First-principles data

At the OFR2 level, rock-salt SrSe [Fm-3m] (remark: without LO-TO splitting) shows an ω_max(Γ) of 139 1/cm. Experimentally, it has a zone-centre TO phonon of 141 cm⁻¹. According to SCAN, tetragonal titanium dodecaberyllide has an incompressibility of 127 GPa. In experiments on it, the bulk modulus is 136 GPa (ceramic, ultrasonic velocity). At the HSEsol level, HoMnO₃ (holmium manganite) [P6₃cm, #185] (remark: 4f moments left out) shows a magnetic moment of 0.3 μB per atom. According to PBEsol, CeB₆ (cerium hexaboride) [Pm3̄m, #221] has an incompressibility of 179 GPa. When CeB6 (Pm-3m) is measured, the bulk modulus is 168 GPa (CsCl-type). At the r2SCAN+D4 level, perovskite KCuF3 [I4/mcm] (remark: in its own antiferromagnetic order) shows a magnetic moment of 0.0 μB per atom. At the optB88-vdW level, Ba₂InSmTe₅ [Cmc2₁, #36] (remark: 4f levels left out) shows a calculated min. direct gap of 0.57 eV. According to BEEF-vdW, CuAu-I-type platinum manganese has a volume per atom of 15 Å³ per atom. In the lab, it shows a volume of 13.79 Å³/atom (diffraction). According to HSE06, Ba₂EuO₆Sb [Fm3̄m, #225] (on the r2SCAN+rVV10 structure) (remark: on the structure from r²SCAN+rVV10, of the electrons alone, at long wavelengths) has a refractive index of 1.97 and a refractive index anisotropy (Δn) of 0.000.